Calculated properties

tetragonal NbAs in I4$_1$md, +2.4% biaxial strain in (100), no Poisson relaxation by SOGGA11 (remark: without LO-TO splitting) -> maximum zone-center phonon frequency (no LO-TO splitting) 240 cm⁻¹ [experiment: unstrained NbAs (non-centrosymmetric body-centred tetragonal (NbAs type), I41md): highest zone-centre phonon 268.2 cm⁻¹ (single crystal, 300 K, polarized micro-Raman)]
rhombohedral V$_2$Cu$_2$C in R-3m by rMS-RPBEl -> formation energy per atom -0.14 eV atom⁻¹
Hg4SSeTe2 in P3m1, constrained to the Cd4SSeTe2 lattice by DFT-r2SCAN -> nearest-neighbor distance averaged over all atoms 2.686 Å, Hg-site bond length averaged over the 4 nearest neighbours 2.725 Å
LiRuPdIn in F-43m by WC -> atomic volume 15.2 Å³ per atom
In3AlP2As2 in P3m1, -4.5% uniaxial strain along [1-100], other dimensions held by DFT-HSE06 -> lowest Γ-point phonon frequency excluding acoustic modes (imaginary reported as negative) 36.63 cm⁻¹
Sr2AgAl in Fm-3m, on the lattice of Sr2AgZn by PBEsol+SOC -> calculated band gap 0.00 eV
trigonal Zr$_3$S$_3$Se$_2$Te in P3m1, (0001) plane strained biaxially by -0.8% by rVV10 -> atomic volume 25.0 Å³ per atom
tetragonal CsLiZnS$_2$ in I-4m2 by DFT (LDA) -> calculated minimum vertical band gap 2.376 eV
Mg2CdS2Se in Cmc21 by DFT-r2SCAN -> atomic volume 24.6 Å³ per atom
monoclinic Sn$_3$Pb$_3$S$_2$Se$_4$ in C2, (010) plane strained biaxially by +0.5% by DFT-PBEsol -> atomic volume 26.5 Å³ per atom
MgNbCo2 in P4/mmm, on the lattice of MgNbPt2 by PET-OMat-S (machine-learned potential) (remark: without LO-TO splitting) -> maximum zone-center phonon frequency (no LO-TO splitting) 181 cm⁻¹
cubic YAgZn$_2$ in Fm-3m by PET-OMat-S (machine-learned potential) -> bulk modulus 72 GPa